First-principles data

compound & space group & system & measured & theory & volume [Å³ per atom] \\
\hline
MnF$_3$ & Pnma & - & MnF3 (C2/c): volume = 12.55 Å³/atom (diffraction) & r2SCAN+U+rVV10 & 13 \\
Na11LiCd6Ge6S24 & P1 & - & - & r2SCAN+rVV10 & 24 \\
Os$_2$TiGe & Fm$\bar{3}$m & - & - & r2SCAN+rVV10 & 14 \\
La2Er2In3Al & Fmm2 & - & - & r2SCAN meta-GGA & 27 \\
SrGePN3 & Cmc21 & - & - & r2SCAN meta-GGA & 15 \\
SnNb$_2$O$_5$ & P$\bar{1}$ & - & - & r2SCAN+rVV10 & 14 \\
BaTi4Cu2 & P63/mmc & - & - & r2SCAN meta-GGA & 22 \\
GeSbBr$_8$ & P$\bar{1}$ & - & - & r2SCAN+rVV10 & 34 \\
TaSbAs & C2/m & - & - & r2SCAN meta-GGA & 20 \\
PbGe3TeSe3 & Pm-3m & - & - & r2SCAN+rVV10 & 25 \\
Ba$_2$Sc$_2$Se$_5$ & P$\bar{1}$ & - & - & r2SCAN meta-GGA & 29 \\
SrBiRuO$_6$ & P312 & - & - & r2SCAN meta-GGA & 15 \\
ScFeGe & P$\bar{6}$2m & spin-restricted & - & r2SCAN meta-GGA & 15 \\
Y$_2$NiSiO$_6$ & P2$_1$ & - & - & r2SCAN+U & 12 \\
FeZrO$_4$ & P4/mmm & - & - & r2SCAN+U & 10 \\
Ti12Mn12C5 & F-43m & no spin & - & r2SCAN meta-GGA & 12 \\
ScAs$_3$Se$_6$ & Pmn2$_1$ & - & - & r2SCAN+rVV10 & 25 \\
SrYSnSb$_3$ & P3m1 & - & - & r2SCAN meta-GGA & 32 \\
Ir2Au3 & P2/m & - & - & r2SCAN meta-GGA & 16 \\
Co$_3$MnO$_4$ & Pmn2$_1$ & - & - & r2SCAN+U & 12 \\
Cr2Mn3H5 & P4/m & - & - & r2SCAN meta-GGA & 7 \\
Ba$_2$HfOS$_3$ & Pnnm & - & - & r2SCAN meta-GGA & 27 \\
Ag$_2$InAlO$_4$ & P3 & - & - & r2SCAN meta-GGA & 13 \\
AlTiSe$_3$ & Pm & - & - & r2SCAN+rVV10 & 23 \\
Cu$_4$WSe$_5$ & P$\bar{1}$ & - & - & r2SCAN+rVV10 & 21 \\
BiSb2S5 & C2/m & - & - & HSE06+D3 & 23 \\
Sc$_2$InN$_2$ & P4/nmm & - & - & r2SCAN meta-GGA & 14 \\
LiMnNiSn & F$\bar{4}$3m & - & - & r2SCAN meta-GGA & 14 \\
Ga$_3$Ge$_2$ & P2$_1$/m & - & - & r2SCAN meta-GGA & 21 \\
MgCrW2O8 & Cmmm & - & - & r2SCAN+U & 11 \\
In$_2$WO$_3$ & P$\bar{1}$ & - & - & r2SCAN meta-GGA & 16 \\
ScSbSe2 & P21/m & - & - & r2SCAN+rVV10 & 28 \\